First-principles data

- Ag, +3% biaxial strain in the (111) plane: optB86b-vdW density of states within about 0.2 eV of the Fermi level 0.270 states/eV per atom, mean Fermi velocity 14.10 10⁵ m/s, Drude plasma energy (mean over directions) 9.016 eV, Drude plasma energy (in the basal plane) 8.950 eV, Drude plasma energy (along c) 9.146 eV, resistivity times mean free path, ρλ (mean over directions) 8.690 10⁻¹⁶ Ω m² [expt.: unstrained Ag (Fm-3m): plasma energy 9.2 eV (Drude plasma energy), plasma energy 8.9 eV (Drude fit to optical data), plasma energy 9.1 eV (Drude model parameter)]
- Ir2Nb3Zr3 (space group Pmm2, No. 25): LAK density of states within about 0.2 eV of the Fermi level 0.803 states/eV per atom
- AgFr2AsCl6 (space group Fm-3m, No. 225), -1.2% biaxial strain in the (001) plane: DFT-r2SCAN energy relative to the unstrained cell 1.304 meV/atom, mean in-plane stress, positive in tension -0.629 GPa
- In2CuAsSe2 (space group I-4m2, No. 119): MS2 computed band gap 0.00 eV